DFT results

With BEEF-vdW, we obtain for La2CI2 (space group P-3m1) a heat of formation of -1.08 eV/atom. Calculations on RuAl$_2$ (space group Pnma, #62) with DFT (PBEsol) yield a S-wave velocity of the polycrystalline material of 3.763 km s⁻¹ and an elastic Debye temperature θ$_D$ of 520.5 K. In the lab, RuAl2 (orthorhombic TiSi2 type, Fddd) shows a Debye temperature of 520 K (ceramic, from elastic constants, ultrasonic pulse echo). With r2SCAN meta-GGA, we obtain for HfWO$_5$ (space group C2/m, #12) (ordered, space group Cm, 71% unlike pairs) a crystal density of 7.460 g/cc, an average nearest-neighbor distance of 1.885 Å, a unit-cell edge length a of 7.713 Å, a length of lattice vector b of 7.797 Å, a c-axis lattice parameter of 6.844 Å and an interaxial angle β in the conventional cell of 106.9 deg. Calculations on AgSbTe$_2$ (silver antimony telluride) (space group Amm2, #38) with DFT-LDA (remark: doubtful: it includes the strain energy of another functional's geometry) yield a ΔE relative to Cmmm of -13.17 meV per atom. With DFT-LDA, we obtain for CsLiO$_8$BrCl (space group R3m, #160) a heat of formation of -0.74 eV/atom. With MACE-MPA-0 (machine-learned potential), we obtain for Pb$_7$S$_2$Se$_2$Te$_3$ (space group R-3m, #166) a G$_{VRH}$ of 21.61 GPa, an aggregate Young's modulus Y (VRH) of 55.38 GPa, an elastic stiffness constant C$_{11}$ of 69.08 GPa, an elastic stiffness constant C$_{12}$ of 24.49 GPa, an elastic stiffness constant C$_{13}$ of 32.87 GPa and an elastic stiffness constant C$_{33}$ of 60.79 GPa. Calculations on Au$_7$Co (space group Fm-3m, #225) with PBEsol+SOC (remark: not the ground state) yield a calculated band-gap energy of 0.00 eV. With PET-OMat-S (machine-learned potential), we obtain for RuAl$_5$ (space group P4/mmm, #123) a bulk modulus B of 89 GPa.